Computed values

formula & space group & method & mean atomic volume [Å³/atom] & experimental value \\
\hline
AgTi$_{2}$ & I4/mmm & GGA-PBEsol & 16.5 & - \\
rock-salt BaSe & Fm-3m & PW91 & 36.6 & volume = 35.94 Å³/atom (diffraction) \\
B1 rubidium fluoride & - & PBE+D3 & 23.1 & volume = 22.43 Å³/atom (diffraction) \\
MoTi & Pm$\bar{3}$m & DFT-LDA & 14.9 & - \\